Compound; Space group; System; Method; Result; observed
Ta2W; P4/mmm, No. 123; -; DFT-r2SCAN; "density 17.54 g cm⁻³; ⟨d_NN⟩ 2.795 Å; lattice constant a 3.242 Å; unit-cell parameter c 9.829 Å; mean nearest-neighbour (NN) distance of tungsten for a coordination number of 8 2.792 Å"; -
Fe3AlSiGe; Pmma, No. 51; 2 + 2 superlattice; DFT-r2SCAN; mean density of states in a window of roughly ±0.4 eV centred on E_F 0.576 states/eV per atom; -
Rb2InGaAs2H2; P3m1, No. 156; 2 + 2 superlattice; PBE0; computed band gap 1.72 eV; -
MoAs; I41md; -; DFT-HSE06; ΔH_f -0.27 eV per atom; -
TaNbCr4; F-43m, No. 216; -; SevenNet-l3i5 (machine-learned potential); K_0 225 GPa; -
TaCoPtAl; Pmma, No. 51; -; DFT-PBEsol; computed band gap 0.00 eV; -
BaSrCu2Si4; Amm2, No. 38; 1 + 1 superlattice; DFT-PBEsol; mean density of states in a window of roughly ±0.4 eV centred on E_F 0.389 states/eV per atom; -
anti-NiAs-type NbN; -; -; PET-OMat-S (machine-learned potential); volume 10.9 Å³ per atom; volume 10.55 Å³/atom (diffraction)
FeNi2; P-3m1; -; AM05; net magnetization 1.26 Bohr magnetons per atom; FeNi2 (alloy, Fm-3m): saturation moment per atom 1.444 μB (2 K, SQUID)
Ir4CoPtNi2; P-4m2, No. 115; 2 + 2 superlattice; r²SCAN+rVV10; mean density of states in a window of roughly ±0.4 eV centred on E_F 1.169 states/eV per atom; -
Sn3SSeTe; Imm2, No. 44; -; SG4; ΔH_f -0.37 eV per atom; -
ZrTiSe4; C2/m, No. 12; -; DFT (LDA); volume 21.9 Å³ per atom; ZrTiSe4 (P2/m): volume 23.13 Å³/atom (diffraction)